Crystal, Symmetry, System, Theory, Remark, Result, measured
cobalt monosulfide, No. 129, -, PBE+D3(BJ), -, atomic volume 15.0 Å3/atom, CoS (P63/mmc): volume 12.66 Å³/atom (diffraction)
BiCd2PTe6, No. 157, -, GGA-PBE, -, a-axis length 7.189 Å; length of lattice vector c 7.078 Å; ρ 6.449 g/cm3; nearest-neighbor distance averaged over all atoms 2.838 Å, -
siderite (ferrous carbonate), -, NSP calculation, HSE03, -, calculated bandgap energy 3.22 eV, -
HfTiBN, R3m, "+1% biaxial strain in the (0001) plane, other dimensions held", GGA-PBE, -, electronic density of states near the Fermi level (within about 0.2 eV) 0.228 states/eV per atom; average Fermi velocity 4.131 10⁵ m/s; E_strained − E_unstrained 3.567 meV/atom; average in-plane stress (σ_xx + σ_yy)/2 (tensile > 0) 4.911 GPa, -
ZnCa3O4, No. 44, -, MACE-MPA-0 (machine-learned potential), without LO-TO splitting, highest optical phonon frequency at Γ 465 cm^-1, -
Y2CoGa8, P4/mmm, -, GGA-PBEsol, -, calculated bandgap energy 0.00 eV, -
gamma-indium monoselenide, No. 160, -, PBE+D3(BJ), -, atomic volume 29.3 Å3/atom, -
ordered Ta0.25Nb0.75W, No. 65, shear strain of +4.5% between the [001] and [010] directions, r²SCAN, -, nearest-neighbor distance averaged over all atoms 2.751 Å; minimum first-shell distance around Ta 2.795 Å; maximum first-shell bond length around tantalum 3.426 Å, -